Computed values

When Sr₃Ga₂P₄ [C2/c, No. 15] is calculated with r²SCAN+rVV10, the formation energy is -1.06 eV/atom.

We ran r2SCAN on LiYCoH₅ [P4/nmm, No. 129] and found that its formation energy is -0.43 eV/atom.

We ran r²SCAN+rVV10 on H₂SeO₃ [P1̄, No. 2] and found that its formation energy is -0.91 eV/atom. Measurements on H2SeO3 (P212121) find a formation enthalpy of -119.69 kcal/mol.

When LiFe₂O₃ [P2₁, No. 4] is calculated with r2SCAN, the formation energy is -1.70 eV/atom.

We ran r²SCAN+U on Rb2Mn2O3(SeO3)2 [R3m] and found that its formation energy is -1.54 eV/atom.

We ran r²SCAN+U on NiGaVO₅ [C2/c, No. 15] and found that its formation energy is -2.00 eV/atom.

We ran r²SCAN+rVV10 on Sr₄OsO₆Cl [P1̄, No. 2] and found that its formation energy is -2.45 eV/atom.

When TaNb₂SiB [Cmcm, No. 63] is calculated with PBE, the formation energy is -0.61 eV/atom.

We ran PBE on CrSeI [I4₁md, No. 109] and found that its formation energy is -0.44 eV/atom.

We ran r2SCAN on BaSrNiMoO₆ [F4̄3m, No. 216] and found that its formation energy is -2.51 eV/atom.

When CsMnAu₄ [P6̄m2, No. 187] is calculated with r2SCAN, the formation energy is -0.17 eV/atom.

We ran HSE06 on TlInThF₆ [Pm, No. 6] and found that its formation energy is -3.17 eV/atom.

We ran HSE06 on potassium tantalate [Fd3̄m, No. 227] and found that its formation energy is -2.72 eV/atom. Experimentally, KTaO3 (perovskite, Pm-3m) has a formation enthalpy of -1408 kJ/mol (powder, calorimetry).

We ran r²SCAN+rVV10 on arsenic trioxide [R3m, No. 160] and found that its formation energy is -1.22 eV/atom. Experiment gives As2O3 (phase not stated) a formation enthalpy of -657 kJ/mol (298 K).

We ran r2SCAN on CsMg₂F₅ [I4₁md, No. 109] and found that its formation energy is -3.54 eV/atom.

When Ga₂Cr₃O₈ [C2/m, No. 12] is calculated with HSE06, the formation energy is -2.12 eV/atom.

When KNiCrF₆ [F4̄3m, No. 216] is calculated with r²SCAN+U+rVV10, the formation energy is -2.82 eV/atom.

When Na₂SrV₃O₉ [P2₁/c, No. 14] is calculated with r²SCAN+U, the formation energy is -2.60 eV/atom.

We ran r2SCAN on Mn2CoH5 [I4mm] and found that its formation energy is -0.10 eV/atom.

When Ba₆N₃Br₂Cl [P3̄m1, No. 164] is calculated with r²SCAN+rVV10, the formation energy is -1.55 eV/atom.

When Li₂GeTeO₆ [R3, No. 146] is calculated with PBE, the formation energy is -1.49 eV/atom.

We ran r2SCAN on Ba₃Ce₄O₉ [R3, No. 146] and found that its formation energy is -3.31 eV/atom.

We ran r²SCAN+rVV10 on Li₃La₃P₄ [R3̄m, No. 166] and found that its formation energy is -1.42 eV/atom.

When Li₄Cd₆Se₅S₃ [P4̄m2, No. 115] is calculated with r2SCAN, the formation energy is -0.99 eV/atom.